How well do first-principles methods describe Cs2Pt3US6 (Fmmm)?

Volume: calculated: r²SCAN+rVV10 25.96 Å³/atom | measured: 25.85 Å³/atom (101 K, diffraction)